InAl3N4 [Amm2], -2.4% uniaxial strain along [100] / r2SCAN meta-GGA / calculated bandgap 2.34 eV
1T-MnSe₂ / MS-PBEl / DOS near EF (about ±0.2 eV) 0.232 states/eV per atom / Fermi-surface average of vF 3.971 10⁵ m/s / DOS spin polarization near EF 80.62 % / maximum local spin moment 3.270 μB [experiment: MnSe2 (pyrite, Pa-3): ordered moment 5 μB (for Mn)]
L10 CuAu, -2.4% uniaxial strain along [001] / HSE12 (remark: doubtful) / Fermi-surface average of vF 12.92 10⁵ m/s
Cu₂MgSiS₄ [I-42m, no. 121] / DFT (PBEsol) / CBM effective mass 0.23 m0
Al₂SeS [P2/m, no. 10] / r²SCAN+D3(BJ) / formation enthalpy -0.93 eV/atom
MgTe [R3m, no. 160] / HSE06 hybrid DFT / calculated minimum direct energy gap 3.283 eV [experiment: MgTe (F-43m): band gap 3.5 eV (quoted in the Experimental column of Table 1)]
Y3GaN [Pm-3m], -0.8% uniaxial strain along [001] / r2SCAN meta-GGA / DOS near EF (about ±0.2 eV) 0.365 states/eV per atom / intraband plasma frequency ωp (isotropic average) 3.267 eV / ħω_p,ab 3.273 eV / ωp ∥ c 3.254 eV / orientationally averaged ρλ figure of merit 22.33 10⁻¹⁶ Ω m² / ab-plane ρ × λ 22.23 10⁻¹⁶ Ω m²
ZnPd₃ [Pm-3m, no. 221], +0.75% biaxial strain in the (001) plane / r2SCAN meta-GGA / mass per unit volume 10.98 g/cm3 / mean NN distance 2.731 Å / minimum first-shell distance around Zn 2.731 Å / longest Zn bond length in the first coordination shell 2.758 Å / εzz (z normal to the (001) plane) -1.268 %
CaPdTe [F-43m] / HSE06 hybrid DFT / calculated bandgap 0.79 eV
InAg₄La [F-43m, no. 216] / r2SCAN meta-GGA (remark: doubtful: the gap is so narrow that the bands may be inverted) / CBM effective mass 0.95 m0
Zn₂Hg₂CdSe₅ [I-4m2, no. 119], +2% biaxial strain in the (001) plane, other dimensions held / r2SCAN meta-GGA (remark: without LO-TO splitting) / top zone-centre optical mode 202 cm^-1
ScRbTe₂ [P6₃/mmc, no. 194], +0.8% biaxial strain in the (0001) plane / DFT (PBEsol) / elastic strain energy 0.803 meV atom⁻¹ / average of the two in-plane principal stresses (tension taken as positive) 0.486 GPa
AlB₃P₂As₂ [P3m1, no. 156] / PET-OMat-S (machine-learned potential) / lowest ω_opt(Γ) (< 0 if imaginary) 75.88 cm^-1
Al₃Ga₂Ta [P-4m2, no. 115] / DFT-LDA / DOS near EF (about ±0.2 eV) 0.448 states/eV per atom
TaBiPbBaO₆ [Cm, no. 8] / r2SCAN meta-GGA / formation enthalpy -2.33 eV/atom
AgCu₃ [P-6m2, no. 187] / DFT (PBEsol) (remark: without LO-TO splitting) / top zone-centre optical mode 244 cm^-1
InZn₂N [R-3m, no. 166] / HSE06 hybrid DFT / calculated bandgap 0.00 eV
V₂BaKO₆ [Fm-3m, no. 225] / r2SCAN meta-GGA / formation enthalpy -2.66 eV/atom
AgPdLu₂ [P4/mmm, no. 123] / PET-OMat-S (machine-learned potential) / formation enthalpy -0.66 eV/atom
Pd₂Ta [Immm, no. 71] / optB88-vdW / DOS near EF (about ±0.2 eV) 0.596 states/eV per atom / Fermi-surface average of vF 5.133 10⁵ m/s / intraband plasma frequency ωp (isotropic average) 5.354 eV / orientationally averaged ρλ figure of merit 9.754 10⁻¹⁶ Ω m²
BiTeF [P6₃mc, no. 186], -1% biaxial strain in the (0001) plane / r2SCAN meta-GGA / V/N 27.7 Å^3/atom
Sn₂FeMn [Fm-3m, no. 225] / DFT (PBEsol) / lowest ω_opt(Γ) (< 0 if imaginary) 51.07 cm^-1
Sc4Zr2ZnGaC2 [I4/mmm] / r2SCAN meta-GGA / V/N 17.9 Å^3/atom
Zn₂CdMgO₄ [P-42m, no. 111] / r2SCAN meta-GGA (remark: doubtful) / static dielectric constant 8.6
AgBiTe2 [R-3m] / DFT (PBEsol) (remark: without LO-TO splitting) / top zone-centre optical mode 117 cm^-1
Na₃TeF [Pm-3m, no. 221], -2.4% biaxial strain in the (001) plane, other dimensions held / DFT-LDA / elastic strain energy 6.756 meV atom⁻¹ / average of the two in-plane principal stresses (tension taken as positive) -2.529 GPa
CoFe₂ [P-3m1, no. 164], -1.5% biaxial strain in the (0001) plane / r2SCAN meta-GGA / DOS near EF (about ±0.2 eV) 0.315 states/eV per atom / DOS spin polarization near EF -21.00 % / maximum local spin moment 2.936 μB / elastic strain energy 6.969 meV atom⁻¹ / average of the two in-plane principal stresses (tension taken as positive) -6.887 GPa
Ge₂TeSe₄S₂ [C2, no. 5], -1% uniaxial strain along [010] / HSE06 hybrid DFT (remark: doubtful) / calculated minimum direct energy gap 1.147 eV
NiCoB₂ [Amm2, no. 38], at 4 GPa / DFT (PBEsol) / ρ(300 K) 14.7 μΩ-cm
TiZrSb [P4/nmm, no. 129] / PET-MAD-S 1.6 (machine-learned potential) / incompressibility 104 GPa
TlNaSSe [I2₁2₁2₁, no. 24] / BLYP (remark: doubtful: it relaxed to a cell whose proportions differ from the given one's by over 8%) / calculated minimum direct energy gap 0.676 eV
ZnNiNa₂O₄ [P2/m, no. 10], -2.4% uniaxial strain along [100] / HSE06 hybrid DFT (remark: without LO-TO splitting) / top zone-centre optical mode 596 cm^-1